Simulation summary

When Sb-site Bi (BiSb) in CoRhMg2Sb2 (C2/c, no. 15) (1 in 8) is calculated with r²SCAN, the lattice constant a is 8.587 Å, the lattice constant b is 12.43 Å, the lattice constant c is 6.034 Å, the mean distance from the doped site to its 10 nearest neighbours is 2.958 Å and the change in volume per atom is 0.854 %.
When Ni4TiHf2Si4 (Immm, no. 71) is calculated with r²SCAN, the lattice constant a is 3.817 Å, the lattice constant b is 6.267 Å and the lattice constant c is 12.47 Å.
We ran r2SCAN+D3(BJ) on N substituting for S (site 3 of 5) in NbW3S5Te3 (P3m1) (1 in 15) and found that its lattice constant a is 3.321 Å, its lattice constant c is 25.81 Å, its mean distance from the doped site to its 3 nearest neighbours is 2.040 Å and its change in volume per atom is -1.214 %.
When Pt8Ti (I4/mmm, no. 139) is calculated with r²SCAN, the lattice constant a is 8.354 Å and the lattice constant c is 3.909 Å. In the lab, it shows a = 8.312, c = 3.897 Å (diffraction).
We ran r²SCAN on Mg substituting for Al in TiCu2Al (Fm-3m) (1 in 8) and found that its lattice constant a is 5.997 Å, its mean distance from the doped site to its 8 nearest neighbours is 2.637 Å and its change in volume per atom is 0.818 %.
We ran r²SCAN on Sn-site Cd (CdSn) in SnAg6Sb (P4/mmm, no. 123) (1 in 4) and found that its lattice constant a is 4.215 Å, its lattice constant c is 8.541 Å, its mean distance from the doped site to its 12 nearest neighbours is 2.956 Å and its change in volume per atom is -0.762 %.
We ran r²SCAN on Se-site P (PSe) (next to 1 Cd and 3 Hg) in ordered Cd0.5Hg0.5Se0.75Te0.25 (P3m1, no. 156) (1 in 12) and found that its lattice constant a is 4.396 Å, its lattice constant c is 14.52 Å, its mean distance from the doped site to its 4 nearest neighbours is 2.475 Å and its change in volume per atom is -1.225 %.
When Cd-site Ga (GaCd) in ordered Mg0.4Cd0.2Zn0.4O (C2, no. 5) (1 in 4) is calculated with r²SCAN, the lattice constant a is 10.35 Å, the lattice constant b is 4.642 Å, the lattice constant c is 7.324 Å, the mean distance from the doped site to its 4 nearest neighbours is 1.886 Å and the change in volume per atom is -1.008 %.
When L12 TiCo3 (Pm-3m) is calculated with r²SCAN (remark: doubtful), the lattice constant a is 3.587 Å, the density is 8.086 g/cm³, the mean distance to the nearest neighbour is 2.536 Å and the shortest distance between two atoms is 2.536 Å. Measurements on it find a = 3.613 Å (cubic).
When Pb6SSe2Te3 (P3m1, no. 156) is calculated with r²SCAN, the lattice constant a is 4.474 Å and the lattice constant c is 21.88 Å.
When SnAuSb (R3, no. 146) is calculated with r²SCAN, the lattice constant a is 6.870 Å, the lattice constant c is 16.82 Å, the density is 9.511 g/cm³, the mean distance to the nearest neighbour is 2.760 Å and the mean distance from Sb to its 4 nearest neighbours is 2.816 Å.
We ran GGA-PBEsol on Co-site Ni (NiCo) in CoFe5 (P4/mmm, no. 123) (1 in 4) and found that its lattice constant a is 2.797 Å, its lattice constant c is 8.452 Å, its mean distance from the doped site to its 8 nearest neighbours is 2.436 Å and its change in volume per atom is 0.260 %.